Calculated properties

1. Cu2HgGeSe3S (Cm): r²SCAN magnetic moment per atom 0.00 μB per atom
2. V2SiO5 (I41/amd, No. 141), (001) surface plane: r²SCAN specific surface energy 1.38 J/m^2
3. Zr32Ga8BN24 (P-6m2, No. 187), no spin: r²SCAN E_form -1.58 eV/atom
4. AgCuHgSnTe4 (I-4): r²SCAN magnetic moment per atom 0.00 μB per atom
5. La4Ni3O10 (I4/mmm): r²SCAN (remark: the magnetic order is undecided) max. atomic moment 1.27 μB, μ0M 0.05 T, magnitude of the spin polarization at the Fermi level 24 %, energy advantage of parallel spin alignment over the best alternative arrangement -6 meV per magnetic atom
6. InSrGeH (P3m1, No. 156): r²SCAN+rVV10 atomic volume 21.5 A^3/atom
7. Ni4TiGeO8 (F-43m): r²SCAN+U mass density 5.62 g/cc, formation energy ΔEcp relative to the most competing phases 2 meV/atom
8. rutile SnO2 (P42/mnm), interstitial S: the study of a defect (r²SCAN, against HSE06's band edges) defect formation energy (DFE) with EF at the center of the band gap, under defect-favoring growth conditions 2.98 eV, interstitial formation energy at mid-gap (elemental reference) 2.98 eV
9. Ba3Ru2O9 (R-3m): r²SCAN atomic volume 13.8 A^3/atom
10. Sr6CaSnB6O18 (R-3, No. 148): HSE06 theoretical electronic band gap 5.88 eV
11. Sn2Cd2Sb3As (C2, No. 5), (11-1) surface plane: r²SCAN r2SCAN E_ads(H2O, molecular) -0.58 eV
12. LiCrSi2O6 (C2/c): HSE06 magnetic moment per atom 0.00 μB per atom
13. hexagonal La2O3 (P-3m1), (01-11) surface: the study of adsorption in HSE06 (starting from r²SCAN's structures) DFT-HSE06 adsorption energy of atomic fluorine 0.53 eV
14. CuTeSeCl (P21/c, No. 14), (10-3) surface plane: r²SCAN+rVV10 specific surface energy 0.31 J/m^2
15. wurtzite-derived WZn3N4: G0W0 with the Bethe-Salpeter equation (from r²SCAN) (remark: estimated for the indirect exciton, with the direct one at 3.78 eV) theoretical optical band gap (G0W0-BSE) 3.53 eV; vs measured: band gap = 4.0 eV (powder, diffuse reflectance)
16. SrGeO3 (P-1, No. 2): the study of doping limits (r²SCAN, against HSE06's band edges) n-type doping limit below the conduction band minimum 0.28 eV